DFT results

Compound	Space group	Case	Functional	Volume [Å³/atom]	measured
KBiSSe	R3m	R3m order with 50% unlike pairs	PET-OMAD-S+D3(BJ) (machine-learned potential)	26.8	-
Sn	Fm-3m	-	MACE-MPA-0 (machine-learned potential)	27.5	Sn (I41/amd): volume = 27.06 Å³/atom (298 K, diffraction)
GaRu$_{8}$Ge$_{2}$	Immm	-	PBEsol	13.8	-
AlCu$_{4}$Ti$_{5}$	P4/mmm	-	r2SCAN	14.5	-
Zr3Au3Zn3Al2Ga	P-1	-	r2SCAN	17.3	-
PbGeTeO6	P-6c2	-	MACE-MPA-0 (machine-learned potential)	14.3	-
Ga$_{2}$ZnY$_{3}$	I4/mmm	I4/mmm-type order, 67% pairs of dissimilar atoms	PBEsol	21.8	-
SrPdCu4	P-6m2	+0.75% biaxial strain in the (0001) plane	PET-MAD-S 1.6 (machine-learned potential)	16.4	-